AcAg2BSe2S2 (C2) was studied in r2SCAN, where its average electron effective mass equals 0.52 m0.
Ba₃SrNb₂O₉ (barium strontium niobium oxide) (P3̄m1) (-1.2% biaxial strain in the (0001) plane) was studied in r2SCAN, where its V/N equals 16 A^3/atom. Experimentally, unstrained Ba3SrNb2O9 (P63/mmc) has a volume of 16.33 Å³/atom (diffraction).
In3Ga2As2P3 (R3m) was studied in GAM, where its calculated VBM–CBM gap equals 0.0 eV.
SrNiF6 (R-3m) (at 12 GPa) was studied in HSE06, where its calculated min. direct gap equals 4.058 eV.
Within PBEsol, RhCu2Ag2 (C2/m) is found to have a bulk modulus K of 159 GPa.
Within rVV10, MoWS₃Te (P3m1) (on the lattice of WVS3Te) is found to have a wavenumber of the lowest-lying optical phonon at the Brillouin zone centre (negative if imaginary) of 31.05 cm⁻¹.
Within PBEsol, LiVO₂ (lithium vanadium oxide) (R3̄m) is found to have a V/N of 8 A^3/atom.
Within optPBE-vdW, RuGe₂ (ruthenium germanide) (Pnnm) is found to have a calculated VBM–CBM gap of 0.0 eV.